DFT results

| Compound | Symmetry | System | measured | Theory | Remark | Result |
|---|---|---|---|---|---|---|
| Co2Al3 | P-3m1 | +1% biaxial strain in the (11-20) plane | - | DFT (PBEsol) | - | atomic volume 13.5 Å^3/atom |
| cadmium indate (CdIn2O4) | P-42m | - | - | hybrid DFT (HSE06) | - | calculated direct band gap 2.167 eV; polycrystalline shear modulus in the Voigt-Reuss-Hill approximation 23.20 GPa; Young's modulus (Voigt–Reuss–Hill average) 63.18 GPa; second-order elastic constant C11 92.25 GPa; second-order elastic constant C12 79.14 GPa; second-order elastic constant C13 63.19 GPa |
| calcia (CaO) | Pm-3m | at 4 GPa | CaO (Fm-3m) at ambient pressure: volume 13.92 Å³/atom (300 K, diffraction) | AM05 | - | atomic volume 11.8 Å^3/atom |
| Cd2HgZnTe4 | Cm | - | - | DFT (PBEsol) | - | reciprocal of the direction-averaged inverse hole effective mass 0.081 m₀ |
| ordered InSe0.5S0.5 | P-6m2 | - | - | rev-vdW-DF2 | - | heat of formation -0.53 eV per atom |
| ordered Mg0.4Hg0.6Se | I-4m2 | - | - | AM05 | - | calculated direct band gap 0.258 eV |
| C2H6Zn | P21/c | at 0.5 GPa | - | PBEsol+D3(BJ) | - | calculated direct band gap 4.367 eV |
| MoSeTe | P-1 | - | - | mTASK | - | density of states within about 0.4 eV of the Fermi energy 0.286 states/eV per atom |
| W2Pt3 | I4/mmm | on the lattice of V2Pt3 | - | DFT (r2SCAN) | - | density of states within about 0.2 eV of the Fermi energy 0.743 states/eV per atom |
| Ba2BiO3F | P4/nmm | - | - | hybrid DFT (HSE06) | - | calculated direct band gap 1.894 eV |
| CdZr3O | Cmcm | - | - | DFT (LDA) | - | calculated electronic band gap 0.00 eV |
| CuIn3P2Te2 | P-4m2 | - | - | DFT (LDA) | - | frequency of the lowest Γ-point optical mode (negative values denote imaginary frequencies) 41.44 1/cm |
| BaCuSi2 | Cmcm | - | - | DFT (PBEsol) | - | frequency of the lowest Γ-point optical mode (negative values denote imaginary frequencies) 49.23 1/cm |
| Sr4GeTeSe4 | I4/m | - | - | DFT (PBEsol) | doubtful | reciprocal of the direction-averaged inverse hole effective mass 0.210 m₀ |
| Ba6NiZn | P-31c | - | - | DFT (r2SCAN) | - | crystal density 3.791 g cm⁻³; average distance from each atom to its closest neighbor 3.139 angstrom; cell parameter a 7.919 angstrom; lattice parameter c 15.29 angstrom; Zn-site bond length averaged over the 6 nearest neighbours 3.380 angstrom |
| PtV2Ge4 | R-3m | - | - | r2SCAN+rVV10 | - | density of states within about 0.2 eV of the Fermi energy 0.542 states/eV per atom; spin polarization around the Fermi energy 25.06 %; maximum spin magnetic moment on a single atom 1.497 μ_B |